First-principles data

Q: What does HSE06 give for Na2GeTeO6 [No. 146]?
A: The calculated band gap is 5.0 eV.

Task: estimate the r2SCAN result for AcTeSe [No. 14].
Answer: calculated band gap 0.0 eV

Task: estimate the rev-vdW-DF2 result for cubic perovskite lithium barium hydride.
Answer: calculated band gap 2.4 eV

Q: What does HSE06 give for Li2ZnO2 [No. 115]?
A: The calculated band gap is 4.5 eV.

Q: What does HSE06 give for BaSn4Te5 [No. 139]?
A: The calculated band gap is 0.7 eV.

Task: estimate the HSE06 result for BaS2 (barium disulfide) [No. 140].
Answer: calculated band gap 2.4 eV
In experiments on BaS2 (C2/c), the optical gap is 2.7 eV (give or take 0.1, taken as an indirect gap, at room temperature, from a Tauc plot of transmittance, on a polycrystalline film).

Q: What does HSE06 give for Hg2WO4 [P2/c]?
A: The calculated band gap is 2.8 eV.

Task: estimate the HSE06 result for TlNbOF4 [No. 53].
Answer: calculated band gap 4.1 eV

Task: estimate the r2SCAN result for KLiHgS2 [No. 156].
Answer: calculated band gap 1.1 eV

Task: estimate the HSE06 result for GaSbO3 [R3m].
Answer: calculated band gap 4.3 eV

Task: estimate the HSE06 result for Na3Li4Zn3Cl13 [No. 173].
Answer: calculated band gap 5.9 eV

Q: What does HSE06 give for NbO2Cl (niobium dioxide chloride) [No. 11]?
A: The calculated band gap is 3.4 eV.